Simulation summary

trigonal barium disilicide by WC → volume 24.9 Å³ per atom; vs experiment: volume = 25.20 Å³/atom (diffraction)
BiCdIn3 in P21/m, no. 11 by DFT (r2SCAN) (remark: doubtful) → density of states within about 0.2 eV of the Fermi level 0.410 states/eV per atom
AsPuTe in P4/nmm, no. 129 by DFT (LDA) → density of states within about 0.2 eV of the Fermi level 2.372 states/eV per atom, spin polarisation near the Fermi level 90.77 %, largest spin moment on one atom 4.611 μB
AuCuSb in F-43m, no. 216 by PET-OMat-S (machine-learned potential) → formation energy 0.04 eV per atom
TmNiGe in P63/mmc, on the lattice of TmAuGe by hybrid DFT (HSE06) → magnetic moment 0.66 μB per atom
arsenic monoselenide (AsSe) in P21/c, no. 14, +2% [010] uniaxial strain by rev-vdW-DF2 → volume 26.2 Å³ per atom; vs experiment: unstrained AsSe (P21/c): volume = 26.68 Å³/atom (diffraction)
CuLuTe2 in R-3m by hybrid DFT (HSE06) → calculated band gap 1.17 eV
AsB2P in I-42d, no. 122 by hybrid DFT (HSE06) → calculated smallest direct gap 2.088 eV, shear modulus (Hill average) 157.1 GPa, Young's modulus (Hill average) 355.8 GPa, elastic constant C11 331.9 GPa, elastic constant C12 75.13 GPa, elastic constant C13 76.44 GPa
CoRu7 in Fm-3m, no. 225, -1.6% (001) biaxial strain by hybrid DFT (HSE06) → volume 12.7 Å³ per atom
Al2C2N3V3 in R3m, no. 160, -1% (10-10) biaxial strain by DFT-PBEsol → density of states within about 0.2 eV of the Fermi level 0.369 states/eV per atom, energy relative to the unstrained cell 3.580 meV/atom, mean in-plane stress, positive in tension -6.655 GPa
In4Ga2AlAs7 in C2, -1.6% biaxial strain in the (001) plane by hybrid DFT (HSE06) → lattice constant a 13.04 Å, lattice constant b 5.822 Å, lattice constant c 9.474 Å, density 5.366 g/cm³, mean distance to the nearest neighbour 2.498 Å, shortest distance from In to its first shell of neighbours 2.608 Å
CdMg in P4/mmm, no. 123 by MACE-MPA-0 (machine-learned potential) → elastic Debye temperature 177.1 K